{"formula": "Nb2W3Mo4", "sg": "P-3m1", "case": "+1% biaxial strain in the (0001) plane", "xc": "PET-MAD-S 1.6 (machine-learned potential)", "remark": "without LO-TO splitting", "ω_max(Γ) [cm^-1]": 218}
{"formula": "cesium sodium molybdenum chloride CsNaMoCl₆", "sg": "No. 149", "case": "+1.2% (0001) biaxial strain", "xc": "MACE-MPA-0 (machine-learned potential)", "remark": "without LO-TO splitting", "ω_max(Γ) [cm^-1]": 304}
{"formula": "monoclinic aluminium niobate", "xc": "DFT-PBEsol", "remark": "without LO-TO splitting", "ω_max(Γ) [cm^-1]": 921}
{"formula": "zirconium titanium niobium nitride Zr₂TiNbN₄", "sg": "No. 156", "xc": "PET-OMat-S (machine-learned potential)", "remark": "without LO-TO splitting", "ω_max(Γ) [cm^-1]": 647}
{"formula": "iridium germanide Ir₃Ge", "sg": "No. 140", "xc": "DFT-r2SCAN", "remark": "without LO-TO splitting", "ω_max(Γ) [cm^-1]": 292}
{"formula": "Ge₄SnTe₅", "sg": "No. 71", "xc": "DFT-r2SCAN", "remark": "without LO-TO splitting", "ω_max(Γ) [cm^-1]": 148}
{"formula": "ZnGePAs", "sg": "No. 160", "case": "under 2 GPa pressure", "xc": "DFT-PBEsol", "remark": "without LO-TO splitting", "ω_max(Γ) [cm^-1]": 378}
{"formula": "potassium lithium beryllium phosphide KLiBe₂P₂", "sg": "No. 164", "xc": "PET-MAD-S 1.6 (machine-learned potential)", "remark": "without LO-TO splitting", "ω_max(Γ) [cm^-1]": 641}
{"formula": "sodium indium gallium iodide NaIn₂GaI₄", "sg": "No. 10", "case": "ε_[001] = -1.5%, uniaxial", "xc": "DFT-r2SCAN", "remark": "without LO-TO splitting", "ω_max(Γ) [cm^-1]": 124}
{"formula": "KAgTl2O2", "sg": "Cm", "xc": "DFT-r2SCAN", "remark": "without LO-TO splitting", "ω_max(Γ) [cm^-1]": 373}
{"formula": "Sc₂Te₂S", "sg": "No. 166", "xc": "rVV10", "remark": "without LO-TO splitting", "ω_max(Γ) [cm^-1]": 256}
{"formula": "Al₂Ga₃BP₆", "sg": "No. 156", "xc": "PET-OMat-S (machine-learned potential)", "remark": "without LO-TO splitting", "ω_max(Γ) [cm^-1]": 711}
{"formula": "Mg4RhPd2Au", "sg": "R-3m", "case": "+1% uniaxial strain along [0001]", "xc": "DFT-PBEsol", "remark": "without LO-TO splitting", "ω_max(Γ) [cm^-1]": 299}
{"formula": "BeZn3S2Se2", "sg": "Pm", "xc": "DFT-PBEsol", "remark": "without LO-TO splitting", "ω_max(Γ) [cm^-1]": 492}
{"formula": "intermetallic Hf₂PtPd", "sg": "No. 123", "xc": "PET-MAD-S 1.6 (machine-learned potential)", "remark": "doubtful: it relaxed to a cell whose proportions differ from the given one's by over 8%; without LO-TO splitting", "ω_max(Γ) [cm^-1]": 152}
{"formula": "cadmium tin zinc telluride CdSnZn₂Te₄", "sg": "No. 82", "xc": "PET-OMAD-S (machine-learned potential)", "remark": "without LO-TO splitting", "ω_max(Γ) [cm^-1]": 180}
{"formula": "chlorine azide", "sg": "No. 36", "case": "under 2 GPa pressure", "xc": "HSE06+D3", "remark": "without LO-TO splitting", "ω_max(Γ) [cm^-1]": 2353}
{"formula": "intermetallic BaMg₃La₂", "sg": "No. 123", "case": "ε_[110] = -3%, uniaxial", "xc": "DFT-HSE06", "remark": "without LO-TO splitting", "ω_max(Γ) [cm^-1]": 208}
{"formula": "K2Pb2S3", "sg": "C2/m", "xc": "DFT-HSE06", "remark": "without LO-TO splitting", "ω_max(Γ) [cm^-1]": 259}
{"formula": "aluminum hafnium nitride Al₂HfN", "sg": "No. 71", "xc": "DFT-PBEsol", "remark": "without LO-TO splitting", "ω_max(Γ) [cm^-1]": 468}
{"formula": "YZr2Al", "sg": "P4/mmm", "case": "on the lattice of ScZr2Al", "xc": "DFT-PBEsol", "remark": "without LO-TO splitting", "ω_max(Γ) [cm^-1]": 268}
{"formula": "Ga₂PSb", "sg": "No. 12", "xc": "HSE12s", "remark": "without LO-TO splitting", "ω_max(Γ) [cm^-1]": 179}
{"formula": "ZrSe", "sg": "P4/nmm", "case": "on the lattice of ZrS", "xc": "PET-OMat-S (machine-learned potential)", "remark": "without LO-TO splitting", "ω_max(Γ) [cm^-1]": 242}
{"formula": "hexagonal CoMnGe", "sg": "No. 194", "case": "+2.4% biaxial strain parallel to (101̄0), zero out-of-plane strain", "xc": "PET-OMat-S (machine-learned potential)", "remark": "without LO-TO splitting", "ω_max(Γ) [cm^-1]": 267}
{"formula": "VNi2Ga", "sg": "Fm-3m", "xc": "PET-OMAD-S (machine-learned potential)", "remark": "without LO-TO splitting", "ω_max(Γ) [cm^-1]": 226}
{"formula": "stibnite Sb2S3", "sg": "Pnma", "xc": "PET-OMat-S+D3(BJ) (machine-learned potential)", "remark": "without LO-TO splitting", "ω_max(Γ) [cm^-1]": 324}
{"formula": "molybdenum tungsten boride MoWB", "sg": "No. 63", "xc": "DFT-PBEsol", "remark": "without LO-TO splitting", "ω_max(Γ) [cm^-1]": 670}
{"formula": "InYCO", "sg": "No. 166", "xc": "DFT-r2SCAN", "remark": "without LO-TO splitting", "ω_max(Γ) [cm^-1]": 589}
{"formula": "Ta2NbMoC3", "sg": "R3m", "xc": "SevenNet-l3i5 (machine-learned potential)", "remark": "without LO-TO splitting", "ω_max(Γ) [cm^-1]": 613}
{"formula": "zinc molybdate", "sg": "No. 14", "case": "-0.5% (001) biaxial strain", "xc": "DFT-PBEsol", "remark": "without LO-TO splitting", "ω_max(Γ) [cm^-1]": 999, "experiment": "unstrained ZnMoO4 (P2/c): highest zone-centre phonon 878 cm⁻¹ (powder, FT-Raman)"}
{"formula": "In₄BP₄As", "sg": "No. 119", "case": "under 1 GPa pressure", "xc": "GFN1-xTB (tight binding)", "remark": "without LO-TO splitting", "ω_max(Γ) [cm^-1]": 569}
{"formula": "OBr₂", "sg": "No. 141", "xc": "HSE06+D3(BJ)", "remark": "without LO-TO splitting", "ω_max(Γ) [cm^-1]": 633}